Computed values

We ran HSE on the (110) surface plane of monoclinic Ca2Nb2O7 (calcium pyroniobate) (C2/m, No. 12) (slab thickness = 5.5 Å) and found that its calculated smallest direct gap is 5.553 eV. When the (110) surface plane of cubic KBaSb (F-43m, No. 216) (slab thickness = 8.6 Å) is calculated with MGGAC, the calculated smallest direct gap is 1.593 eV. Experiment gives bulk In0.5Ga0.5P (alloy, F-43m) a band gap of 1.98 eV. When the (010) surface plane of monoclinic ordered In0.5Ga0.5P (Cm, No. 8) (slab thickness = 10.0 Å) is calculated with r2SCAN+SOC, the calculated smallest direct gap is 1.611 eV. We ran GGA-PBEsol on the (010) surface plane of monoclinic ordered Cd0.5Zn0.5S (Cm, No. 8) (slab thickness = 7.9 Å) and found that its calculated smallest direct gap is 1.969 eV. We ran vdW-DF3-opt2 on a nanosheet of orthorhombic AuHS (Aem2, No. 39) (number of layers: 3) and found that its calculated smallest direct gap is 1.661 eV. We ran HSE on the (010) surface plane of monoclinic ordered In0.25Al0.75P (Cm, No. 8) (slab thickness = 7.9 Å) and found that its calculated smallest direct gap is 2.632 eV. As measured, BiInS3 (Pnma) has a band gap of 1.3 eV (film, 500 nm, optical absorption). When the (001) surface plane of orthorhombic BiInS3 (Pnma, No. 62) (slab thickness = 19.5 Å) is calculated with HISS, the calculated smallest direct gap is 2.903 eV. When the (010) surface plane of monoclinic K2CaSn2S4 (C2/m, No. 12) (slab thickness = 4.0 Å) is calculated with N12-SX, the calculated smallest direct gap is 2.231 eV. We ran HSE12s on the (110) surface plane of cubic SrCaSi (F-43m, No. 216) (slab thickness = 5.2 Å) and found that its calculated smallest direct gap is 0.808 eV. When a nanosheet of monoclinic HfTeSe4 (C2/m, No. 12) (number of layers: 3) is calculated with TASK, the calculated smallest direct gap is 1.322 eV. We ran HSE on the (010) surface plane of monoclinic CuGeSiP3 (Cm, No. 8) (slab thickness = 7.5 Å) and found that its calculated smallest direct gap is 0.599 eV. We ran HSE12 on the (100) surface plane of monoclinic NaO2Cl (C2/c, No. 15) (slab thickness = 5.8 Å) and found that its calculated smallest direct gap is 5.508 eV. When the (100) surface plane of monoclinic TlNbOF4 (C2, No. 5) (slab thickness = 9.3 Å) is calculated with HSE, the calculated smallest direct gap is 5.703 eV. We ran HSE on the (010) surface plane of orthorhombic Ag2TlAsS4 (I222, No. 23) (slab thickness = 10.1 Å) and found that its calculated smallest direct gap is 2.461 eV. We ran HSE on monoclinic Ag2PbBr4 (C2/m, No. 12) and found that its calculated smallest direct gap is 3.649 eV and its hole mass (harmonic mean over directions) is 1.663 m_e. We ran HSE12s on the (001) surface of CdHgTe2 (Pnma) (18.0 Å film) and found that its calculated smallest direct gap is 1.522 eV. When the (010) surface plane of orthorhombic YGe2NbO6 (Amm2, No. 38) (slab thickness = 12.4 Å) is calculated with GGA-PBEsol, the calculated smallest direct gap is 2.891 eV. We ran HSE on tetragonal LiYS2 (I4_1/amd, No. 141) and found that its calculated smallest direct gap is 2.940 eV. We ran WC on the (10-11) surface plane of 4H-germanium (H-passivated thin film, t = 10.9 Å) and found that its calculated smallest direct gap is 0.879 eV. We ran HSE on the (11-20) surface plane of trigonal Y3ScC2Se2 (P3m1, No. 156) (slab thickness = 7.3 Å) and found that its calculated smallest direct gap is 1.896 eV. When the (100) surface plane of tetragonal MgPt5Ag2 (I4/mmm, No. 139) (slab thickness = 3.9 Å) is calculated with r2SCAN+SOC (remark: doubtful: the gap is so narrow that the bands may be crossed or inverted), the calculated smallest direct gap is 0.078 eV. When the (100) surface plane of tetragonal ordered HgSe0.5Te0.5 (P-4m2, No. 115) (slab thickness = 15.7 Å) is calculated with HSE, the calculated smallest direct gap is 0.624 eV. In the lab, bulk AgCl (Fm-3m) shows a smallest direct gap of 5.15 eV (single crystal, direct transition at zone centre). We ran HSE12 on the (11-20) surface of AgCl (R3m) (10.4 Å film) and found that its calculated smallest direct gap is 3.317 eV. We ran r²SCAN on the (100) surface of SrAuP (Immm) (4.3 Å film) and found that its calculated smallest direct gap is 0.901 eV.